Calculated properties

| Crystal | Space group | lab value | Theory | Result |
|---|---|---|---|---|
| H₄Pb₂CuO₄Br₂ | #99 | - | PBEsol | largest single-site spin moment (m_max) 0.595 μB; median optical excitation energy 6.140 eV |
| LiLu2RuO6 | C2/m | - | TASK | largest single-site spin moment (m_max) 2.137 μB |
| NiGeF₄ | #15 | - | PBEsol | largest single-site spin moment (m_max) 1.655 μB |
| cubic Mn₂O₃ | - | Mn2O3 (Pbca): ordered moment 3.5 μB (for Mn, 2 K, neutron powder diffraction) | HSE06 | largest single-site spin moment (m_max) 3.892 μB |